Relaxed structures from a DFT study of F on Se's site in MoSe2 (P63/mmc)

They can include metastable forms and reference structures, such as a clean host or a free molecule. Learned potentials proposed many of the starting structures, and made any amorphous part.

A periodic cell (FMo18Se35, charge -1), relaxed in r2SCAN+rVV10 with forces of up to 0.22 eV/Å left:
54
Lattice="9.916 0 0 4.958 8.5875 0 0 0 13.0926" pbc="T T T"
Se 1.663 0.958 1.613
Se 4.967 0.957 1.619
Se 8.271 0.957 1.616
Se 3.318 3.821 1.618
Se 6.616 3.818 1.621
Se 9.924 3.821 1.61
Se 4.962 6.682 1.618
Se 8.274 6.683 1.616
Se 11.575 6.683 1.617
Mo 3.308 1.909 3.275
Mo 6.616 1.905 3.278
Mo 9.92 1.908 3.268
Mo 4.962 4.77 3.281
Mo 8.268 4.768 3.274
Mo 11.573 4.767 3.273
Mo 6.613 7.633 3.273
Mo 9.919 7.631 3.278
Mo 13.223 7.636 3.278
Se 1.657 0.959 4.931
Se 4.964 0.958 4.935
Se 8.279 0.962 4.937
Se 3.312 3.819 4.936
Se 6.623 3.818 4.937
Se 9.925 3.817 4.935
Se 4.967 6.687 4.935
Se 8.27 6.681 4.935
Se 11.575 6.678 4.938
Se 3.253 1.947 8.134
Se 6.607 1.901 8.127
Se 11.562 4.701 8.147
Se 9.893 7.611 8.135
Se 13.209 7.608 8.13
Se 8.35 4.696 8.179
Se 4.967 4.772 8.162
Se 6.593 7.716 8.169
F 9.63 1.635 8.325
Mo 8.279 0.942 9.753
Mo 1.642 1.041 9.848
Mo 4.954 0.952 9.776
Mo 3.309 3.825 9.825
Mo 6.643 3.804 9.792
Mo 4.961 6.708 9.794
Mo 8.256 6.672 9.812
Mo 11.572 6.674 9.793
Mo 9.996 3.817 9.902
Se 6.63 1.875 11.431
Se 9.904 7.63 11.434
Se 13.214 7.659 11.443
Se 3.323 1.892 11.471
Se 9.891 1.903 11.468
Se 4.99 4.782 11.452
Se 8.276 4.77 11.479
Se 11.591 4.809 11.504
Se 6.618 7.67 11.455
